According to LDA (VWN), FeRhPd$_2$ (space group #123) (up-up-down spin configuration) has a net spin moment of 0.34 μB per atom. According to PBEsol+D3, C$_{24}$H$_{22}$N$_2$O$_4$ (space group #2) has an average volume per atom of 8.5 Å³ per atom. In experiments on C24H22N2O4 (P-1), the volume is 9.49 Å³/atom (293 K, diffraction). According to PBE+U, GdFe6Ge6 (space group Cmcm) has a formation enthalpy of -0.26 eV per atom. According to PBEsol, Fe2Co4Si3Ge (space group Pmm2) (-2% uniaxial strain along [001]) has an average volume per atom of 11.6 Å³ per atom.